Calculated properties

Crystal, Space group, Case, Method, Remark, Result, expt.
GaAlNP, P3m1, "-3% uniaxial strain along [11-20], other dimensions held", DFT (PBEsol), -, average nearest-neighbor distance 2.016 Å; shortest Ga–X distance (X in the first shell) 2.057 Å; maximum distance from Ga to its first-shell neighbors 2.321 Å, -
MgZn₂SSe₂, P3m1, -, DFT (PBEsol), -, calculated direct band gap 1.621 eV, -
Rb₂Co₃S₄, Fmmm, -, DFT (PBEsol), -, largest local spin magnetic moment μ_spin 0.923 μB, -
Ga₅InP₂As₄, R3, -, MACE-MPA-0 (machine-learned potential), -, E_form -0.34 eV/atom, -
MgZnO₂, R3̄m, -0.5% uniaxial strain along [11-20], MACE-MPA-0 (machine-learned potential), -, mean atomic volume 9.9 Å³/atom, -
Li2PdIn, F-43m, "+2% uniaxial strain along [111], other dimensions held", PET-OMat-S (machine-learned potential), -, energy difference ΔE with respect to the unstrained lattice 2.022 meV/atom; uniaxial stress (tension positive) 1.901 GPa, -
TaNbCo₆, Fm3̄m, -, DFT (r2SCAN), -, lattice constant a 7.203 Å; density 11.15 g/cm3; average nearest-neighbor distance 2.547 Å, -
B20 MnSi, P213, -, DFT-LDA, -, density of electronic states g(E) within roughly 0.2 eV on either side of the Fermi level 0.660 states/eV per atom; spin polarization around the Fermi energy -40.95 %; largest local spin magnetic moment μ_spin 1.050 μB, "ordered moment 0.4 μB (B20, for Mn, approximate, low-temperature helical phase)"
Zn₂SeTe, P3m1, -0.75% biaxial strain in the (11-20) plane, DFT (PBE), -, mean atomic volume 26.3 Å³/atom, -
In2GaAl2P5, R3m, +2.4% uniaxial strain along [1-100], DFT (PBEsol), doubtful, one-third of the trace of the high-frequency dielectric tensor 9.957; direction-averaged n(0) 3.156, -
GaAl₃B₂N₆, P3m1, -, PET-MAD-S 1.6 (machine-learned potential), -, wavenumber of the lowest-lying optical phonon at the Brillouin zone centre (negative if imaginary) 106.6 cm⁻¹, -
layered perovskite Sr₂MoO₄, -, at 12 GPa, DFT (PBE), -, density of electronic states g(E) within roughly 0.2 eV on either side of the Fermi level 0.316 states/eV per atom, -
InSn₅, F222, -1% biaxial strain in the (001) plane, DFT-LDA, -, density of electronic states g(E) within roughly 0.2 eV on either side of the Fermi level 0.510 states/eV per atom, -
InAlZnO4, R3m, -, SevenNet-l3i5 (machine-learned potential), -, wavenumber of the lowest-lying optical phonon at the Brillouin zone centre (negative if imaginary) 90.75 cm⁻¹, -
TiMoN2, P63/mmc, at 16 GPa, DFT (PBEsol), without LO-TO splitting, highest optical phonon frequency at Γ 673 cm⁻¹, -
NbZrN₂, P6̄m2, -, PET-MAD-S 1.6 (machine-learned potential), -, E_form -1.66 eV/atom, -
WMo5, P4/mmm, "-2.4% uniaxial strain along [001], other dimensions held", DFT (PBE), -, density of electronic states g(E) within roughly 0.2 eV on either side of the Fermi level 0.561 states/eV per atom, -
CsPbBr3, Pnma, -, DFT-LDA, -, calculated band-gap energy 2.62 eV, -
Sc₃InN₄, C2/m, -, PBE0, -, calculated direct band gap 2.738 eV, -
Mn3IrN, Pm-3m, +1% biaxial strain in the (001) plane, LAK, doubtful, calculated band-gap energy 0.00 eV, -
Zr₂TiGeO₈, Cm, -2.4% biaxial strain in the (010) plane, DFT (r2SCAN), -, avg. in-plane stress (+ = tension) -8.950 GPa, -
gallium nitride (GaN), -, -, LAK, without LO-TO splitting, highest optical phonon frequency at Γ 691 cm⁻¹, "highest zone-centre phonon 692 cm⁻¹ (300 K, inelastic x-ray scattering)"
thortveitite-type indium disilicate, -, +2.25% biaxial strain in the (100) plane, PET-OMAD-S (machine-learned potential), -, mean atomic volume 12.3 Å³/atom, "unstrained In2Si2O7 (C2/m): volume 11.89 Å³/atom (300 K, diffraction)"
CdBi₂S₄, -, 2D sheet, WC, -, conduction band minimum below the vacuum level 5.15 eV, -
InGaP₂, P3m1, -, HSE06@PBE, -, calculated band-gap energy 1.40 eV, "Ga0.5In0.5P (alloy, F-43m): band gap 1.9 eV (298 K, direct, random alloy (disordered Ga/In))"
Ge7C, P3m1, -, GFN1-xTB (tight binding), -, mean atomic volume 21.5 Å³/atom, -
Al₂GeSiO₇, Cm, -, SevenNet-0 (machine-learned potential), -, mean atomic volume 10.8 Å³/atom, -
RhNi2Fe3, P3m1, -, DFT (PBE), -, magnetization M 1.75 μ_B/atom, -
WMo₂S₆, P3m1, -1% uniaxial strain along [11-20], PBE0@PBE, -, calculated direct band gap 2.872 eV, -
NbReS₂Se₂, P3m1, -, rev-vdW-DF2, -, mean atomic volume 19.7 Å³/atom, -
GeSiO4, C2221, "+2% uniaxial strain along [001], other dimensions held", DFT (PBEsol), -, average nearest-neighbor distance 1.661 Å; shortest Ge–X distance (X in the first shell) 1.759 Å; maximum distance from Ge to its first-shell neighbors 1.761 Å, -
bunsenite (nickel oxide), -, -, DFT (PBE), doubtful, compression modulus 209 GPa, "bulk modulus 199 GPa (bunsenite, 298 K, isothermal)"